Calculated properties

crystal & space group & case & experiment & method & result \\
\hline
U$_{2}$Hf & P6/mmm, No. 191 & - & - & r2SCAN meta-GGA & ρ 17.56 g/cm^3; energy above the convex hull of competing phases 80 meV per atom; atomisation energy per atom 5.68 eV per atom; DOS at E$_{F}$ 1.34 per eV per atom \\
K$_{2}$NaCu$_{3}$P$_{2}$ & R3m, No. 160 & - & - & HSEsol & calculated minimum direct band gap 1.81 eV; ρ 3.47 g/cm^3; energy above the convex hull of competing phases 14 meV per atom \\
TlNO3 & Pmmn & - & TlNO3 (Pnma): volume 15.61 Å³/atom (300 K, diffraction) & r2SCAN meta-GGA & volume per atom 15.2 Å³ per atom \\
BiI3-type VBr$_{3}$ & - & element: V & - & PBEsol+U+V & mean Hubbard parameter U from linear-response calculations 5.04 eV; mean extended Hubbard parameter V for metal–ligand pairs (linear response) 0.25 eV; d-orbital contribution to the valence band maximum from PBEsol+U+V 4 % \\
YSe2 & P4/nmm & - & - & DFT (PBE) & calculated band gap 0.00 eV \\
BaCaSe2 & R-3m & - & - & r2SCAN+rVV10 & net magnetic moment μ 0.00 μ_B/atom \\
Ag$_{3}$PS$_{4}$ & P6$_{3}$mc, No. 186 & - & - & r2SCAN+D4 & ρ 4.72 g/cm^3 \\
CsCaCrF$_{6}$ & F-43m, No. 216 & - & - & r2SCAN meta-GGA & volume per atom 16.7 Å³ per atom \\
La$_{5}$Ru$_{2}$Pb & I4/mcm, No. 140 & - & - & DFT (PBE) & volume per atom 29.5 Å³ per atom \\
CaMg$_{2}$Mn$_{6}$P$_{6}$ & P-3m1, No. 164 & - & - & r2SCAN+rVV10 & ρ 3.73 g/cm^3; energy above the convex hull of competing phases 19 meV per atom; atomisation energy per atom 3.95 eV per atom \\
MgIr$_{5}$Zn$_{2}$B$_{2}$ & Cmmm, No. 65 & - & - & r2SCAN meta-GGA & volume per atom 13.1 Å³ per atom \\
AgIO$_{3}$ & P2$_{1}$2$_{1}$2$_{1}$, No. 19 & - & AgIO3 (Pca21): volume 15.94 Å³/atom (diffraction) & r2SCAN meta-GGA & volume per atom 15.8 Å³ per atom \\
ZrNiGa & P-62m, No. 189 & - & - & r2SCAN meta-GGA & G-modulus 83.8 GPa; Young's modulus (Y) 213 GPa \\
half-Heusler YNiBi & - & - & - & r2SCAN+rVV10 & net magnetic moment μ 0.00 μ_B/atom \\
RbCuF$_{4}$ & I4/mcm, No. 140 & double counting: following, kelvin: 600 & - & PBEsol+DMFT at 600 K with no U on the anions, paramagnetic & DMFT bandgap E$_{g}$ in the PM phase 0.0 eV; m*/m$_{band}$ (DMFT) 1.5; γ$_{DMFT}$ per f.u. 6.3 mJ/(mol K²); DMFT long-time local moment along one axis in the paramagnetic state, maximum over sites 0.3 Bohr magnetons; largest equal-time local moment ⟨m_z²⟩^(1/2) from dynamical mean-field theory (DMFT) 0.99 Bohr magnetons \\
Zn(OH)$_{2}$·H$_{2}$O & Pc, No. 7 & - & - & r2SCAN+rVV10 & ρ 3.19 g/cm^3; energy above the convex hull of competing phases 30 meV per atom; atomisation energy per atom 3.63 eV per atom \\
CoVO$_{3}$ & Cc, No. 9 & - & - & r2SCAN+U & ρ 5.29 g/cm^3; energy above the convex hull of competing phases 59 meV per atom \\
Cs2CuF6 & I4/mmm & - & - & r2SCAN meta-GGA & formation energy -2.22 eV per atom \\
ZnP$_{2}$O$_{6}$ & I4$_{1}$22, No. 98 & - & ZnP2O6 (phase not stated): formation enthalpy -497.9 kcal/mol, or -2.399 eV/atom (single crystal, 298.15 K) & DFT (PBE) & formation energy -1.97 eV per atom \\
BaCaTc$_{2}$O$_{6}$ & R32, No. 155 & - & - & HSE06 hybrid DFT & volume per atom 12.4 Å³ per atom \\
CdRhF7 & Cmcm & - & - & r2SCAN meta-GGA & largest local moment 0.96 Bohr magnetons; saturation magnetic polarisation J$_{s}$ 0.00 T; E(lowest non-FM order) − E(FM) -7 meV per magnetic atom \\
La$_{4}$Rh$_{3}$ & I-43d, No. 220 & - & volume 25.70 Å³/atom (diffraction) & r2SCAN meta-GGA & volume per atom 25.9 Å³ per atom \\
Np2Pd2In & P4/mbm & - & - & DFT (PBE) & volume per atom 22.6 Å³ per atom \\
Lu$_{2}$ScGe$_{2}$ & P4/mbm, No. 127 & - & - & r2SCAN meta-GGA & net magnetic moment μ 0.09 μ_B/atom \\